[r²SCAN] ZrMg3B6O14(010) slab [Cm, monoclinic]: surface energy γ = 1.68 J/m²
[r2SCAN+rVV10] magnesite (MgCO3): G-modulus = 74 GPa, Young's modulus of elasticity = 185 GPa; vs lab value: shear modulus 68 GPa (Voigt-Reuss-Hill average of ultrasonic constants), Young's modulus 169.7 GPa (magnesite)
[r2SCAN+rVV10] ScP [P6_3/mmc, hexagonal]: G-modulus = 23 GPa, Young's modulus of elasticity = 62 GPa
[r2SCAN+rVV10] B2TeS2 [P-1, triclinic]: D_calc = 3.72 g/cm3, energy above the convex hull of competing phases = 23 meV per atom, crystal binding energy relative to isolated atoms = 4.62 eV per atom
[r2SCAN+DMFT at 600 K with a fixed double counting, paramagnetic] Ti2BaTe4 [C2/m, monoclinic], double counting: fixed, bands: r2scan, kelvin: 600: DMFT-calculated electronic gap of the paramagnet = 0.0 eV, maximum persistent local magnetic moment along one axis in the paramagnetic state (DMFT) = 0.70 μB, largest equal-time local moment ⟨m_z²⟩^(1/2) from dynamical mean-field theory (DMFT) = 1.63 μB
[r2SCAN+rVV10] GeSb4Se4 [P-3m1]: E_f = -0.18 eV per atom
[r2SCAN+U] Ti2HfO5 [P2_1/c, monoclinic]: magnetic moment = 0.00 μB/atom
[r²SCAN] BaB3C2N [Cmcm, orthorhombic]: magnetic moment = 0.00 μB/atom
[r2SCAN fit to orders] NiAs-type NiS, transition: Néel: Néel temperature in the mean-field approximation from a fit to the energies of magnetic configurations = 1102 K, θ_CW (fit to energies of magnetic configurations) = -1102 K, width of the magnon spectrum from mapping the energies of magnetic orders onto a spin model = 457 meV, spin-wave speed c from a spin model fitted to the energies of magnetic orderings = 187.3 km/s; vs lab value: Curie-Weiss temperature -3000 K (β, NiAs type, powder, approximate, fit 300-750 K, magnetic susceptibility)
[r2SCAN+rVV10] RhNb2O7 [P21/c]: D_calc = 5.87 g/cm3, energy above the convex hull of competing phases = 21 meV per atom, crystal binding energy relative to isolated atoms = 6.26 eV per atom, DOS at the Fermi level = 0.11 per eV per atom
[r2SCANh] AgGaO2 [I-42d]: computed bandgap = 1.33 eV; vs lab value: AgGaO2 (α, delafossite, R-3m): band gap 2.38 eV
[r2SCAN+U] OsFe2O6 [P4_2/mnm, tetragonal]: D_calc = 6.96 g/cm3, energy above the convex hull of competing phases = 13 meV per atom, DOS at the Fermi level = 0.18 per eV per atom
[r2SCAN+rVV10] Ag4Se [I4/m]: atomic volume = 17.9 Å3/atom
[r²SCAN] Fe4ScSi2(010) slab [Pnnm, orthorhombic]: work function φ = 3.76 eV
[r2SCAN+U] Ni3O4 [Cmmm, orthorhombic]: D_calc = 5.75 g/cm3, energy above the convex hull of competing phases = 10 meV per atom
[r2SCAN+U+rVV10] Y2CoSnO6 [Pmc21]: computed direct band gap = 1.85 eV
[r²SCAN] ordered K0.875Li0.125Si [Pa-3, cubic]: E_f = -0.17 eV per atom
[r²SCAN] Pd11CoSi4 [Pm, monoclinic]: D_calc = 9.71 g/cm3, energy above the convex hull of competing phases = 49 meV per atom, crystal binding energy relative to isolated atoms = 4.82 eV per atom, DOS at the Fermi level = 0.28 per eV per atom
[PBEsol+DMFT at 600 K with a fixed double counting] CrNi8Si2 [Immm], double counting: fixed, bands: pbesol, kelvin: 600: share of the density of states projected onto magnetic ions at the poorer gap edge in dynamical mean-field theory (0 if there is no gap or a wide band sets it) = 0.00 %
[r²SCAN] ScTh2 [I4/mmm, tetragonal]: atomic volume = 30.0 Å3/atom
[r²SCAN] Mn4BaN3 [P4/mmm, tetragonal]: E_f = -0.38 eV per atom
[r²SCAN] Rh2ScAs2 [I4/mmm, tetragonal]: atomic volume = 16.6 Å3/atom
[PBEsol+DMFT at 600 K, paramagnetic] K2NiF4-type MnSr2O4, double counting: following, bands: pbesol, kelvin: 600: computed energy gap of the paramagnetic state from dynamical mean-field theory = 1.3 eV, maximum persistent local magnetic moment along one axis in the paramagnetic state (DMFT) = 2.95 μB, largest equal-time local moment ⟨m_z²⟩^(1/2) from dynamical mean-field theory (DMFT) = 3.15 μB
[r²SCAN] TiCoB [Pnma]: E_f = -0.62 eV per atom
[PBEsol] hexagonal Laves phase Fe2Ta (remark: the magnetic order is undecided): magnetic moment = 0.14 μB/atom
[r2SCAN+U] FeSrSi2O6 [P2_1/c, monoclinic]: atomic volume = 11.8 Å3/atom
[r2SCAN+rVV10] Th2GaAs [I41/amd]: magnetic moment = 0.00 μB/atom
[r2SCAN+U] Sc3NiO6 [R3, rhombohedral]: computed direct band gap = 1.23 eV
[r²SCAN] chalcopyrite CuBSe2: bulk modulus B_0 = 98 GPa
[r2SCAN+DMFT at 600 K with a fixed double counting] Ta4Nb2C5 [C2/m]: share of the density of states projected onto magnetic ions at the poorer gap edge in dynamical mean-field theory (0 if there is no gap or a wide band sets it) = 0.00 %
[r²SCAN] AlCu5O4 [R3m, rhombohedral]: D_calc = 5.99 g/cm3, energy above the convex hull of competing phases = 93 meV per atom, crystal binding energy relative to isolated atoms = 4.57 eV per atom, DOS at the Fermi level = 0.09 per eV per atom
[HSE06] Mn3BaS4 [P3_121, trigonal] (remark: the magnetic order is undecided): magnetic moment = 0.21 μB/atom